{"formula": "In2Te", "sg": "P-3m1, trigonal", "case": "(01-12) surface", "xc": "r2SCAN+rVV10", "vacuum work function [eV]": 3.80}
{"formula": "orthorhombic TiCaO3", "sg": "Pnma, orthorhombic", "xc": "hybrid DFT (HSE06)", "300 K lattice thermal conductivity (LTC) along a from the Peierls–Boltzmann equation using HSE06 [W/m·K]": 3.17, "phononic thermal conductivity κph parallel to the crystallographic b axis at 300 K from the BTE at the HSE06 level [W/m·K]": 2.88, "component of the lattice thermal conductivity tensor along c at 300 K (DFT-HSE06, BTE) [W/m·K]": 2.90, "phonon MFP at 50% of cumulative κL at 300 K from the HSE06 Boltzmann transport equation [nm]": 1.2, "average isotopically pure lattice thermal conductivity at 300 K (BTE, HSE06) [W/m·K]": 3.00, "four-phonon scattering fraction for heat-carrying phonons at 300 K (BTE, HSE06) [%]": 21.8, "experimental value": "thermal conductivity 0.0473 W/(cm K), or 4.73 W/(m K) (317.8 K), thermal conductivity 4 W/(m K) (295 K)"}
{"formula": "TiGeO4", "sg": "Cmmm, orthorhombic", "xc": "r2SCAN+rVV10", "ρ [g/cm³]": 5.20, "energy relative to competing phases [meV per atom]": 13, "cohesive energy Ec [eV per atom]": 6.02}
{"formula": "rutile TiO2", "sg": "P42/mnm", "xc": "DFT (r2SCAN)", "formation energy from the elements [eV per atom]": -3.31, "experimental value": "formation enthalpy -944 kJ/mol (rutile, 298 K)"}
{"formula": "Ga2K2Sb2O7", "sg": "P-3m1, trigonal", "xc": "DD-r2SCANH with spin-orbit coupling", "calculated energy band gap [eV]": 5.82}
{"formula": "Mn2Pd6Cu", "sg": "P42/mnm", "xc": "r2SCAN+rVV10", "elastic shear modulus [GPa]": 59, "modulus of elasticity in tension [GPa]": 159}
{"formula": "spinel-type AlFe2O4", "xc": "r2SCAN+U", "ρ [g/cm³]": 4.72, "energy relative to competing phases [meV per atom]": 63}
{"formula": "CaGeO3 wollastonite", "xc": "Boltzmann equation in r2SCAN", "wave-like tunneling fraction of the lattice thermal conductivity at 300 K from the Boltzmann transport equation with r2SCAN [%]": 21.44, "max/min LTC anisotropy at 300 K (DFT-r2SCAN + BTE)": 1.37, "smallest eigenvalue of the κL tensor at 300 K (r2SCAN-BTE) [W/m·K]": 2.25, "mean relative spectral width of the phonon modes at 300 K from Boltzmann transport theory at the r²SCAN level [%]": 3.94, "r2SCAN direction-averaged lattice thermal conductivity κL at 300 K [W/m·K]": 2.7}
{"formula": "Cd2AgBS4", "sg": "Pmn21, orthorhombic", "xc": "hybrid DFT (HSE06)", "calculated minimum direct band gap [eV]": 2.65, "calculated energy gap including spin-orbit interaction [eV]": 2.64}
{"formula": "Nb3Sb2Te5", "sg": "I-43m", "xc": "r2SCAN, quasi-harmonic to first order", "αV/3 at 300 K (r2SCAN) [×10⁻⁶ K⁻¹]": 8.4, "mean linear CTE (300–1000 K, r2SCAN) [×10⁻⁶ K⁻¹]": 8.7, "Grüneisen γ (300 K, r²SCAN)": 1.51, "isochoric temperature derivative of pressure at 300 K from r2SCAN [MPa/K]": 2.45}
{"formula": "ordered SnSe0.5S0.5", "sg": "P21/c, monoclinic", "xc": "r2SCAN+rVV10", "cell volume per atom [A^3/atom]": 25.9}
{"formula": "Bi2Au", "sg": "Pa-3, cubic", "xc": "r2SCAN+rVV10", "ρ [g/cm³]": 12.25, "energy relative to competing phases [meV per atom]": -1, "cohesive energy Ec [eV per atom]": 2.97, "DOS at EF [per eV per atom]": 0.47}
{"formula": "CdAl4As4Se", "sg": "R3m", "xc": "hybrid DFT (HSE06)", "300 K lattice thermal conductivity (LTC) along a from the Peierls–Boltzmann equation using HSE06 [W/m·K]": 21.84, "phononic thermal conductivity κph parallel to the crystallographic b axis at 300 K from the BTE at the HSE06 level [W/m·K]": 21.84, "component of the lattice thermal conductivity tensor along c at 300 K (DFT-HSE06, BTE) [W/m·K]": 5.91, "phonon MFP at 50% of cumulative κL at 300 K from the HSE06 Boltzmann transport equation [nm]": 81.7, "average isotopically pure lattice thermal conductivity at 300 K (BTE, HSE06) [W/m·K]": 16.68, "four-phonon scattering fraction for heat-carrying phonons at 300 K (BTE, HSE06) [%]": 14.6}
{"formula": "alpha-Ta2SrO6", "xc": "an optimally tuned hybrid (PBE-based, with a spin-orbit correction)", "calculated smallest vertical gap minus fundamental gap at the optimally tuned hybrid level [eV]": 0.00}
{"formula": "Ir3MoHf4", "sg": "I4/mmm, tetragonal", "xc": "the Boltzmann equation for a metal (on r2SCAN's electron-phonon coupling, with PBEsol's spin-orbit correction)", "r2SCAN electron mean free path at 300 K, including any spin-orbit correction [nm]": 9.1, "phonon contribution to the electrical resistivity at 300 K at the r2SCAN level, with any spin-orbit coupling (SOC) correction included [μΩ·cm]": 22.84, "ρ(300 K) for 8 nm × 8 nm wire (r2SCAN, SOC-corrected where applicable) [μΩ·cm]": 35.9, "electron transport relaxation time τtr at 300 K (Drude model, r2SCAN, incl. any SOC correction) [fs]": 11.8, "resistivity anisotropy ρ_max/ρ_min": 1.76, "ρph(300 K) along the most conductive axis [μΩ·cm]": 19.56}
{"formula": "tetragonal TiPbO3", "sg": "P4mm, tetragonal", "xc": "r2SCAN+rVV10", "ρ [g/cm³]": 7.96, "energy relative to competing phases [meV per atom]": -40, "cohesive energy Ec [eV per atom]": 5.91, "experimental value": "density 7.78 g/cm³ (ceramic)"}